Computed values

When barium zinc oxysulfide (Cmcm, orthorhombic) is calculated with PBE0@PBE, the calculated direct band gap is 4.495 eV.

When 1T-SnSSe is calculated with GW (G₀W₀@LDA), the calculated direct band gap is 1.657 eV.

When hafnium(IV) oxide (P3121, trigonal) is calculated with r2SCAN+D3(BJ)-ATM, the calculated direct band gap is 5.088 eV. Measurements on HfO2 (monoclinic, P21/c) find a smallest direct gap of 5.61 eV (powder, 300 K, diffuse reflectance).

When BaPbZr2O6 (Amm2, orthorhombic) ((001) biaxial strain, ε = +3%) is calculated with GGA-PBEsol, the calculated direct band gap is 3.506 eV.